How well do first-principles methods describe Lu2CoGa8 (P4/mmm)?

### Lattice constant a
| source | value | notes |
|---|---|---|
| DFT-PBE | 4.201 Å | calculated |
| DFT (r2SCAN) | 4.15 Å | calculated |
| measured | 4.181 Å | tetragonal Ho2CoGa8 type, powder XRD |
| measured | 4.178 Å | Ho2CoGa8 type |

### Band gap
| source | value | notes |
|---|---|---|
| DFT-PBEsol | 0.00 eV | calculated |
| DFT-PBE | 0.00 eV | calculated |
| MS2 | 0.00 eV | calculated |
| DFT (LDA) | 0.00 eV | calculated |
| DFT (r2SCAN) | 0.00 eV | calculated |
| BLYP | 0.00 eV | calculated |
| PW91 | 0.00 eV | calculated |
| measured | 0 eV | a metal, no gap |

### Lattice constant c
| source | value | notes |
|---|---|---|
| DFT-PBE | 10.98 Å | calculated |
| DFT (r2SCAN) | 10.87 Å | calculated |
| measured | 10.903 Å | tetragonal Ho2CoGa8 type, powder XRD |